DFT results

YPd2Al3 (P6/mmm, #191), fixed YCu2Al3 cell
functional: r2SCAN meta-GGA
resistivity at 300 K: 13.6 μΩ cm

plattnerite (lead dioxide), [100] axis strained uniaxially by +1.5%
functional: r2SCAN meta-GGA
lowest optical phonon at the zone centre (negative if imaginary): 52.98 cm⁻¹

CaLa2Cu (P4mm, #99)
functional: r2SCAN meta-GGA
density: 5.169 g/cm³
mean distance to the nearest neighbour: 3.245 Å
lattice constant a: 3.656 Å
lattice constant c: 9.167 Å
mean distance from the Cu site to its 8 nearest neighbours: 3.117 Å

Ba2Cu3AgO4 (C2/m, #12)
functional: optPBE-vdW
calculated band gap: 1.68 eV

Be2ZnSe2Te (I-4m2, #119)
functional: DFT (PBEsol)
elastic constant C13: 49.26 GPa
elastic constant C33: 105.4 GPa
elastic constant C44: 50.23 GPa
Poisson's ratio (Hill average): 0.255
longitudinal speed of sound in a polycrystal: 4.890 km/s
transverse speed of sound in a polycrystal: 2.805 km/s

KAlO2 (Pna21)
functional: DFT (PBEsol)
volume: 14.5 Å³ per atom
measured: KAlO2 (Pbca): volume 14.35 Å³/atom (300 K, diffraction)

SrClBr (P2_1/m, #11)
functional: HSE06 hybrid DFT
calculated band gap: 6.20 eV

Nb2Cu (P4/nmm)
functional: vdW-DF3-opt1
volume: 15.8 Å³ per atom